{"formula": "monoclinic Al2CuNaS4", "sg": "Pc", "xc": "DFT-r2SCAN", "bulk elastic modulus [GPa]": 63}
{"formula": "MnP-type AsFe", "xc": "DFT-r2SCAN", "bulk elastic modulus [GPa]": 95, "measured": "bulk modulus 113.5 GPa (orthorhombic MnP-type, powder, 300 K, x-ray diffraction in diamond anvil cell)"}
{"formula": "SrCa2SnTe4", "sg": "I4/mmm", "xc": "r2SCAN+rVV10", "bulk elastic modulus [GPa]": 41}
{"formula": "tetragonal Ni2SrZn3", "sg": "P4/nmm", "xc": "r2SCAN+rVV10", "bulk elastic modulus [GPa]": 53}
{"formula": "PrPt4B", "sg": "P6/mmm", "xc": "DFT-r2SCAN", "bulk elastic modulus [GPa]": 195}
{"formula": "Th3Rh3Sb4", "sg": "I-43d", "xc": "DFT-r2SCAN", "bulk elastic modulus [GPa]": 111}
{"formula": "SrAl2Si3S10", "sg": "P4/mcc", "xc": "DFT-r2SCAN", "bulk elastic modulus [GPa]": 21}
{"formula": "hexagonal B8Hf3Mg", "sg": "P6/mmm", "xc": "DFT-r2SCAN", "bulk elastic modulus [GPa]": 229}
{"formula": "tetragonal CsRu3Sc3SnY", "sg": "I-4m2", "xc": "DFT-r2SCAN", "bulk elastic modulus [GPa]": 39}
{"formula": "monoclinic Ir3Pt7Rb2Si5", "sg": "C2", "xc": "DFT-PBEsol", "bulk elastic modulus [GPa]": 141}
{"formula": "triclinic Fe2O11Si4", "sg": "P-1", "xc": "r2SCAN+U", "bulk elastic modulus [GPa]": 58}
{"formula": "orthorhombic PbS4Sc2", "sg": "Cmcm", "xc": "DFT-r2SCAN", "bulk elastic modulus [GPa]": 70}
{"formula": "orthorhombic KO8Ta3", "sg": "Cmcm", "xc": "DFT-r2SCAN", "bulk elastic modulus [GPa]": 68}
{"formula": "anti-K2NiF4-type Ca4OSb2", "xc": "r2SCAN+rVV10", "bulk elastic modulus [GPa]": 55}
{"formula": "tetragonal F2Pb2Te", "sg": "I4/mmm", "xc": "r2SCAN+rVV10", "bulk elastic modulus [GPa]": 59}
{"formula": "orthorhombic Au2Mn3Pt7", "sg": "C222_1", "xc": "DFT-r2SCAN", "bulk elastic modulus [GPa]": 201}
{"formula": "Sr2Ir3O8", "sg": "P4132", "xc": "r2SCAN+rVV10", "bulk elastic modulus [GPa]": 101}
{"formula": "monoclinic Mo2O4Rb", "sg": "P2_1/m", "xc": "DFT-r2SCAN", "bulk elastic modulus [GPa]": 94}
{"formula": "orthorhombic CScTa", "sg": "Imma", "xc": "DFT-r2SCAN", "bulk elastic modulus [GPa]": 142}
{"formula": "rhombohedral RhRuScTe2Zr", "sg": "R3m", "xc": "DFT-PBEsol", "bulk elastic modulus [GPa]": 135}
{"formula": "trigonal OSr", "sg": "P-3m1", "xc": "DFT-r2SCAN", "bulk elastic modulus [GPa]": 92, "measured": "OSr (rocksalt, Fm-3m): bulk modulus 88 GPa (adiabatic)"}
{"formula": "trigonal B3Bi2In2LiNb6", "sg": "P-3m1", "xc": "DFT-r2SCAN", "bulk elastic modulus [GPa]": 109}
{"formula": "monoclinic La4Nd2O9", "sg": "C2/m", "xc": "DFT-r2SCAN", "bulk elastic modulus [GPa]": 119}
{"formula": "orthorhombic Ge2Pt2Rb", "sg": "Fmmm", "xc": "DFT-r2SCAN", "bulk elastic modulus [GPa]": 36}